Simulation summary

PBE predicts that Mn4Ir3RhSi4 (Pm) has an average volume per atom of 14 Å3/atom. PBE predicts that PbSi2 (C2/m) (-0.8% biaxial strain in the (001) plane) has an average volume per atom of 26 Å3/atom. MACE-MPA-0 (machine-learned potential) predicts that VNbC (P3m1) (+4.5% biaxial strain in the (11-20) plane) has an average volume per atom of 13 Å3/atom. PBEsol gives TiSnSr2O6 (Pmm2) an average volume per atom of 13 Å3/atom. r²SCAN predicts that Li3InO2 (Cmme) has an average volume per atom of 14 Å3/atom. PBE predicts that PdCo (Imma) has an average volume per atom of 13 Å3/atom. SevenNet-0 (machine-learned potential) predicts that Bi4AsO4I (C2/m) (-0.75% uniaxial strain along [001]) has an average volume per atom of 20 Å3/atom. r²SCAN predicts that Al3P2As (P3m1) (-0.8% biaxial strain in the (0001) plane) has an average volume per atom of 21 Å3/atom. r²SCAN+D3(BJ) predicts that InB3N4 (Imm2) has an average volume per atom of 11 Å3/atom. PBE+U predicts that DyCoO3 (dysprosium cobaltite) (Pnma) has an average volume per atom of 10 Å3/atom. As measured, it has a volume of 10.35 Å³/atom (diffraction). PBE predicts that Ti2AgScO6 (I-42m) has an average volume per atom of 11 Å3/atom. PET-OMAD-S (machine-learned potential) predicts that AlSc3YN5 (Cm) has an average volume per atom of 11 Å3/atom.